## LaTeSe2O [P4/nmm, no. 129]
N12 results
volume: 23.3 Å³ per atom

## Cu3Sn [P6_3/mmc, no. 194], +1.5% biaxial strain parallel to (11-20)
r²SCAN+rVV10 results
volume: 14.0 Å³ per atom
measured: unstrained Cu3Sn (Cmcm): volume = 14.29 Å³/atom (293 K, diffraction)